Calculated properties

At the r2SCAN meta-GGA level, cubic Co3Si in Pm-3m shows a lattice constant a of 3.517 Å, a density of 7.820 g/cm³, a mean distance to the nearest neighbour of 2.487 Å, a shortest distance from Co to its first shell of neighbours of 2.487 Å and a longest distance from Co to its first shell of neighbours of 2.487 Å.
According to r2SCAN meta-GGA, Cd4SSe2Te in R3m has a lattice constant a of 4.364 Å, a lattice constant c of 42.83 Å, a density of 5.410 g/cm³, a mean distance to the nearest neighbour of 2.638 Å, a shortest distance from Cd to its first shell of neighbours of 2.537 Å and a longest distance from Cd to its first shell of neighbours of 2.827 Å.
At the r2SCAN meta-GGA level, trigonal ZnS in P3m1 (under biaxial strain of +0.8% in the (0001) plane) shows a lattice constant a of 3.839 Å, a lattice constant c of 24.82 Å, a density of 4.087 g/cm³, a mean distance to the nearest neighbour of 2.338 Å, a shortest distance from S to its first shell of neighbours of 2.336 Å and a longest distance from S to its first shell of neighbours of 2.345 Å. Experiment gives unstrained ZnS (wurtzite, P63mc) a density of 4 g/cm³ (specific gravity).
According to HSE06 hybrid DFT, Ga2Al3As3Sb2 in Imm2 has a lattice constant a of 4.154 Å, a lattice constant b of 4.158 Å, a lattice constant c of 29.36 Å, a density of 4.510 g/cm³, a mean distance to the nearest neighbour of 2.531 Å and a shortest distance from As to its first shell of neighbours of 2.486 Å.
According to DFT (PBEsol), CoAu2In2 in P3m1 has a lattice constant a of 4.416 Å, a lattice constant c of 5.502 Å, a density of 12.20 g/cm³ and a mean distance to the nearest neighbour of 2.676 Å.
According to r2SCAN meta-GGA, FrBe2BO3F2 in R32 (+1% biaxial strain in the (0001) plane) has a lattice constant a of 4.508 Å, a lattice constant c of 21.78 Å, a density of 4.390 g/cm³, a mean distance to the nearest neighbour of 1.631 Å, a shortest distance from Fr to its first shell of neighbours of 3.035 Å and a longest distance from Fr to its first shell of neighbours of 3.035 Å.
At the DFT (PBEsol) level, orthorhombic Ru2IrAg in Pmmm shows a lattice constant a of 2.690 Å, a lattice constant b of 3.851 Å, a lattice constant c of 5.523 Å, a density of 14.57 g/cm³ and a mean distance to the nearest neighbour of 2.620 Å.
According to r2SCAN meta-GGA, orthorhombic NbPt in Pmma has a lattice constant a of 4.625 Å, a lattice constant b of 2.788 Å, a lattice constant c of 5.033 Å, a density of 14.74 g/cm³ and a mean distance to the nearest neighbour of 2.788 Å.
According to r2SCAN+D3(BJ), trigonal Sc2C in P-3m1 has a lattice constant a of 3.306 Å, a lattice constant c of 5.615 Å, a density of 3.184 g/cm³ and a mean distance to the nearest neighbour of 2.271 Å.
At the HSE06 hybrid DFT level, SiO2 in P6322 (+0.8% uniaxial strain along [0001]) shows a lattice constant a of 5.062 Å, a lattice constant c of 8.623 Å, a density of 2.085 g/cm³, a mean distance to the nearest neighbour of 1.608 Å, a shortest distance from O to its first shell of neighbours of 1.607 Å and a longest distance from O to its first shell of neighbours of 1.609 Å. Experiment gives unstrained SiO2 (hexagonal quartz-like) a density of 2.65 g/cm³. Experiment gives unstrained SiO2 (β-tridymite (intermediate), P6322) a = 5.01 Å.
According to r2SCAN meta-GGA, orthorhombic SnPtS2Se2 in Imm2 has a lattice constant a of 7.332 Å, a lattice constant b of 7.525 Å, a lattice constant c of 10.38 Å, a density of 6.215 g/cm³ and a mean distance to the nearest neighbour of 2.476 Å.
According to r2SCAN meta-GGA, orthorhombic MgCd4S2Se3 in Imm2 (under biaxial strain of +1.5% in the (001) plane) has a lattice constant a of 4.302 Å, a lattice constant b of 4.311 Å, a lattice constant c of 29.15 Å, a density of 4.760 g/cm³, a mean distance to the nearest neighbour of 2.576 Å and a shortest distance from Cd to its first shell of neighbours of 2.564 Å.
At the r2SCAN meta-GGA level, triclinic Pt5Sn in P-1 shows a lattice constant a of 4.049 Å, a lattice constant b of 4.823 Å, a lattice constant c of 5.645 Å, a density of 18.96 g/cm³, a mean distance to the nearest neighbour of 2.794 Å and a mean distance from Sn to its 12 nearest neighbours of 2.831 Å.
At the r2SCAN meta-GGA level, Ca3AlGa2Si2NbO14 in C2 (-0.5% uniaxial strain along [100]) shows a lattice constant a of 13.92 Å, a lattice constant b of 8.076 Å, a lattice constant c of 4.961 Å, a density of 3.928 g/cm³, a mean distance to the nearest neighbour of 1.806 Å and a shortest distance from Ga to its first shell of neighbours of 1.830 Å.
At the r2SCAN meta-GGA level, tetragonal LiTl4F5 in I4/m shows a lattice constant a of 9.670 Å, a lattice constant c of 3.895 Å, a density of 8.384 g/cm³ and a mean distance to the nearest neighbour of 2.244 Å.
At the r2SCAN+rVV10 level, rhombohedral RuAlCl6 in R-3m (uniaxial strain ∥ [0001]: +2%) (remark: not the ground state) shows a lattice constant a of 11.84 Å, a lattice constant c of 6.029 Å, a density of 2.320 g/cm³, a mean distance to the nearest neighbour of 2.339 Å, a shortest distance from Cl to its first shell of neighbours of 2.335 Å and a longest distance from Cl to its first shell of neighbours of 2.367 Å.
At the r2SCAN meta-GGA level, orthorhombic ZnSiO3 in Ibam shows a lattice constant a of 9.357 Å, a lattice constant b of 10.87 Å, a lattice constant c of 5.475 Å, a density of 3.376 g/cm³ and a mean distance to the nearest neighbour of 1.683 Å. In the lab, ZnSiO3 (ilmenite, R-3) shows a density of 5.253 g/cm³ (X-ray density, powder X-ray diffraction).
According to r2SCAN meta-GGA, rhombohedral Rb4CdP2 in R-3m has a lattice constant a of 5.957 Å, a lattice constant c of 27.75 Å, a density of 3.015 g/cm³ and a mean distance to the nearest neighbour of 3.005 Å.
According to r2SCAN meta-GGA, rhombohedral Ba2BiTaO6 in R-3 has a lattice constant a of 6.094 Å, a lattice constant c of 14.72 Å, a density of 8.005 g/cm³, a mean distance to the nearest neighbour of 2.177 Å, a shortest distance from Ta to its first shell of neighbours of 1.995 Å and a longest distance from Ta to its first shell of neighbours of 1.995 Å.
According to HSE06 hybrid DFT, orthorhombic BaAg2SnS4 in I222 (uniaxial strain ∥ [010]: -1.2%) has a lattice constant a of 6.878 Å, a lattice constant b of 7.181 Å, a lattice constant c of 8.264 Å, a density of 4.882 g/cm³, a mean distance to the nearest neighbour of 2.533 Å and a shortest distance from Sn to its first shell of neighbours of 2.396 Å. In the lab, BaAg2SnS4 (I222) shows a = 6.885, b = 7.122, c = 8.136 Å (single crystal, single-crystal X-ray diffraction, on the paper's own axes). In the lab, unstrained BaAg2SnS4 (orthorhombic, I222) shows a density of 4.99 g/cm³ (single crystal, X-ray density).
According to r2SCAN meta-GGA, rhombohedral LaLuO3 in R-3 has a lattice constant a of 5.890 Å, a lattice constant c of 15.47 Å, a density of 7.755 g/cm³ and a mean distance to the nearest neighbour of 2.236 Å.
According to r2SCAN meta-GGA, monoclinic AgAl2O3I in Cm has a lattice constant a of 10.74 Å, a lattice constant b of 3.266 Å, a lattice constant c of 6.487 Å, a density of 4.993 g/cm³, a mean distance to the nearest neighbour of 1.987 Å and a β of the conventional cell of 100.1 °.
At the r2SCAN meta-GGA level, monoclinic V2Au in C2/m (uniaxial strain ∥ [001]: -1.6%) shows a lattice constant a of 9.388 Å, a lattice constant b of 3.199 Å, a lattice constant c of 6.097 Å, a density of 11.36 g/cm³, a mean distance to the nearest neighbour of 2.552 Å and a shortest distance from Au to its first shell of neighbours of 2.720 Å.
At the r2SCAN meta-GGA level, HgHf2Ti in P4/mmm shows a lattice constant a of 3.078 Å, a lattice constant c of 8.563 Å, a density of 12.39 g/cm³ and a mean distance to the nearest neighbour of 3.020 Å.
According to r2SCAN meta-GGA, PdAu4Sn in P-1 has a lattice constant a of 4.184 Å, a lattice constant b of 5.235 Å, a lattice constant c of 5.680 Å, a density of 15.72 g/cm³, a mean distance to the nearest neighbour of 2.809 Å and a mean distance from Sn to its 12 nearest neighbours of 2.943 Å.
At the r2SCAN meta-GGA level, monoclinic Y3LuB4 in Cm (under biaxial strain of -1.6% in the (001) plane) shows a lattice constant a of 6.953 Å, a lattice constant b of 6.264 Å, a lattice constant c of 6.691 Å, a density of 5.721 g/cm³, a mean distance to the nearest neighbour of 2.138 Å and a shortest distance from Y to its first shell of neighbours of 2.612 Å.
At the r2SCAN meta-GGA level, orthorhombic ordered RbCl0.2I0.8 in Immm shows a lattice constant a of 5.093 Å, a lattice constant b of 7.287 Å, a lattice constant c of 25.70 Å, a density of 3.379 g/cm³ and a mean distance to the nearest neighbour of 3.564 Å.
At the DFT (PBEsol) level, tetragonal NdOs2Al2B in P4/mmm shows a lattice constant a of 4.187 Å, a density of 10.11 g/cm³ and a mean distance to the nearest neighbour of 2.356 Å.
At the r2SCAN meta-GGA level, tetragonal InBN2 in P-4m2 (under biaxial strain of +1.5% in the (110) plane) shows a lattice constant a of 2.934 Å, a lattice constant c of 4.730 Å, a density of 6.270 g/cm³, a mean distance to the nearest neighbour of 1.793 Å, a shortest distance from In to its first shell of neighbours of 2.129 Å and a longest distance from In to its first shell of neighbours of 2.129 Å.
At the r2SCAN meta-GGA level, tetragonal Ba4CuZn in P4/mmm shows a lattice constant a of 4.070 Å, a lattice constant c of 15.25 Å, a density of 4.459 g/cm³ and a mean distance to the nearest neighbour of 3.440 Å.
At the r2SCAN meta-GGA level, orthorhombic CuSi2P3 in Imm2 (pressurized to 12 GPa) shows a lattice constant a of 3.573 Å, a lattice constant b of 10.70 Å, a lattice constant c of 5.093 Å, a density of 3.626 g/cm³, a mean distance to the nearest neighbour of 2.169 Å and a shortest distance from Cu to its first shell of neighbours of 2.183 Å.
According to r2SCAN meta-GGA, GaAl3N4 in Pm has a lattice constant a of 5.038 Å, a lattice constant b of 3.125 Å, a lattice constant c of 5.411 Å, a density of 4.029 g/cm³, a mean distance to the nearest neighbour of 1.893 Å and a β of the conventional cell of 90.05 °.